Calculated properties

Within r²SCAN+rVV10, Cd2P2Se6 (R-3) is found to have a magnetic moment per atom of 0.00 μB per atom.
Within HSE06, monoclinic Mn2 Na1 O6 Sc1 (P2_1/m) is found to have a theoretical bandgap energy of 3.00 eV.
FeGa2F9 (P-3m1) was studied in r²SCAN+U (remark: the magnetic order is undecided), where its magnetic moment per atom equals 0.00 μB per atom.
Within r²SCAN, monoclinic Cs1 H8 Tc1 (Cc) is found to have an enthalpy of formation of -0.13 eV/atom.
Within r²SCAN, monoclinic magnesium metaborate (C2) is found to have a magnetic moment per atom of 0.00 μB per atom.
Within a learned potential, on a structure that the potential relaxed and DFT didn't, ScSiC (Cmcm) is found to have an equilibrium volume V0 from ML force field relaxation only (no DFT relaxation) of 14.02 A^3/atom, an E_f (MLIP energy and geometry, not DFT-relaxed) of -0.362 eV/atom and a machine-learned force field energy above the hull of competing phases (MLFF-optimised geometry, not optimised by DFT) of 231 meV/atom.
Within r²SCAN+rVV10, hexagonal C1 Sc2 Se1 (P6_3/mmc) is found to have a cell volume per atom of 16.2 A^3/atom.
Within r²SCAN, beta-zirconium nitride bromide is found to have an enthalpy of formation of -1.91 eV/atom.
Within r²SCAN, trigonal La1 Nb1 O6 Ti1 (P312) is found to have a ρ of 5.13 g/cm3, an E_hull (compound itself excluded from the hull) of 23 meV/atom and a cohesive energy Ec of 6.94 eV/atom.
Within PBE, monoclinic B1 C8 La1 (C2/m) is found to have a ρ of 3.43 g/cm3, an E_hull (compound itself excluded from the hull) of 46 meV/atom, a cohesive energy Ec of 7.43 eV/atom and a total density of states (TDOS) at EF of 0.28 per eV per atom.
TaRuSb (F-43m) was studied in r²SCAN, where its incompressibility equals 192 GPa.
Within r²SCAN+rVV10, CsRb3S2 (P21/m) is found to have an enthalpy of formation of -1.25 eV/atom.
monoclinic Be4 Mg1 N4 Zn1 (P2/m) was studied in HSEsol, where its magnetic moment per atom equals 0.00 μB per atom.
triclinic C1 F5 N1 S2 (P-1) was studied in r²SCAN+D4, where its cell volume per atom equals 14.9 A^3/atom. Measurements on it find a volume of 15.72 Å³/atom (diffraction).
orthorhombic Ge1 Os1 Ti1 (Ima2) was studied in r²SCAN, where its magnetic moment per atom equals 0.00 μB per atom.
Within r²SCAN, orthorhombic F1 N1 Re1 (Pca2_1) (no spin) is found to have a theoretical bandgap energy of 0.00 eV.
Be6As3P (Ia-3) was studied in r²SCAN, where its magnetic moment per atom equals 0.00 μB per atom.
orthorhombic F7 Ga1 Na2 Ni1 (Imma) was studied in r²SCAN+U, where its ρ equals 3.79 g/cm3 and its E_hull (compound itself excluded from the hull) equals 3 meV/atom.
trigonal Hf7 Mg2 Os3 Rh6 (P-3m1) was studied in PBE, where its ρ equals 13.54 g/cm3, its E_hull (compound itself excluded from the hull) equals 13 meV/atom, its cohesive energy Ec equals 6.74 eV/atom and its total density of states (TDOS) at EF equals 0.60 per eV per atom.
orthorhombic Al4 Ba1 Pt3 Zn1 (Cmcm) (element: Ba) was studied in PBEsol, harmonic, where its lowest Γ-point optical phonon frequency (PBEsol, negative if imaginary) equals 40 cm^-1, its highest Γ-point phonon frequency without LO-TO splitting (PBEsol) equals 422 cm^-1, its lowest cell-doubling zone-boundary phonon frequency from PBEsol (imaginary frequencies given as negative) equals -16 cm^-1, its most negative phonon frequency (PBEsol, 0 if no imaginary modes) equals -16 cm^-1 and its upper edge of the PBEsol phonon spectrum equals 425 cm^-1.
Within PBE, orthorhombic potassium vanadium trioxide (Pbcm) is found to have a magnetic moment per atom of 0.00 μB per atom.
Within r²SCAN linear response, Monte Carlo, orthorhombic Fe1 O2 Tl1 (Ima2) is found to have a linear-response Néel temperature TN of 948 K.
Within r²SCAN, on the structure from r²SCAN, monoclinic C2 Ca1 Li1 N1 (Cm) is found to have a r2SCAN electronic dielectric constant ε∞ of 4.37.
cubic Pt1 Rh1 Zn2 (Fm-3m) was studied in PBE, where its G-modulus equals 69.2 GPa and its Young's modulus equals 184 GPa.